## LiHS in Ama2, neutral H interstitial, 48-atom cell
DFT-PBEsol results
calculated widest gap in the density of states around E$_F$: 3.220 eV
calculated E$_{gap}$ (HOMO-LUMO): 0.000 eV

## HfSiC$_2$ in P3m1, no. 156, P incorporated on the C sublattice ($\mathrm{P_{C}}$) (site 3 of 6), 5.56% P doping
DFT-PBEsol results
remark: doubtful
calculated widest gap in the density of states around E$_F$: 0.779 eV

## GaAl3N4 in Pm
DFT-r2SCAN results
calculated widest gap in the density of states around E$_F$: 4.146 eV
calculated E$_{gap}$ (HOMO-LUMO): 4.146 eV
experiment: Al0.75Ga0.25N (alloy, wurtzite, P63mc): band gap = 5.25 eV (film, 300 K, deep-UV photoluminescence)

## Bi$_2$Sb$_2$SeTe$_5$, neutral Te-on-Sb antisite defect ($\mathrm{Te_{Sb}}$) (next to 6 Te) in a sheet, calculated in a cell of 20 atoms
DFT-PBEsol results
calculated widest gap in the density of states around E$_F$: 0.297 eV
calculated E$_{gap}$ (HOMO-LUMO): 0.000 eV

## hexagonal CdTe, neutral H at an interstitial site ($\mathrm{H_{i}}$), calculated in a cell of 36 atoms
PBE+D3 results
calculated widest gap in the density of states around E$_F$: 0.638 eV
calculated E$_{gap}$ (HOMO-LUMO): 0.000 eV
experiment: CdTe (P63mc): band gap = 1.47 eV (film, UV-Vis absorption)

## tetragonal MgF$_2$
LAK results
calculated widest gap in the density of states around E$_F$: 7.908 eV
calculated E$_{gap}$ (HOMO-LUMO): 7.908 eV
experiment: band gap = 12.0 eV

## ZnPtF6 in R-3, Sb substituting for Zn, 1 in 4
rVV10 results
remark: doubtful
calculated widest gap in the density of states around E$_F$: 1.401 eV

## InAl$_5$N$_6$ in P31m, no. 157, Zn incorporated on the Al sublattice ($\mathrm{Zn_{Al}}$) (site 1 of 2), substituted fraction x = 1/15
DFT-r2SCAN results
calculated widest gap in the density of states around E$_F$: 2.979 eV
calculated E$_{gap}$ (HOMO-LUMO): 0.137 eV